| crystal | space group | case | measured | theory | result |
|---|---|---|---|---|---|
| Pd₃Cu | Cmmm | under biaxial strain of +1.6% in the (001) plane | - | PW91 | density of states within about 0.2 eV of the Fermi energy 1.093 states/eV per atom; average v_F 3.396 10⁵ m/s |
| Ta₃VC₄ | C2/m | in the unit cell of Ta₃NbC₄ | - | LAK | magnetization M 0.14 μB per atom |
| B2 TiRu | - | - | a = 3.06 Å | DFT-PBE | unit-cell parameter a 3.081 Å; crystallographic density D_x 8.459 g/cm3; mean nearest-neighbour (NN) spacing 2.668 Å; min. Ru–1NN distance 2.668 Å; longest center-to-vertex distance in the Ru coordination polyhedron 2.668 Å |
| potassium iodide (KI) | Fm-3m | - | band gap = 6.3 eV (rocksalt, 80 K, direct, Γ15(3/2)-Γ1 interband threshold, optical absorption) | DFT-HSE06 | calculated energy band gap 4.97 eV |